DFT results

Within PBE+D3, rock-salt strontium monotelluride (space group Fm-3m, cubic) (P = 1 GPa) is found to have a theoretical minimum direct energy gap of 2.405 eV. Experimentally, SrTe (Fm-3m) at ambient pressure has a smallest direct gap of 3.6 eV (optical spectroscopy).
B3As2Sb (space group I-4m2) was studied in DFT (LDA), where its formation energy from the elements equals 0.1 eV/atom.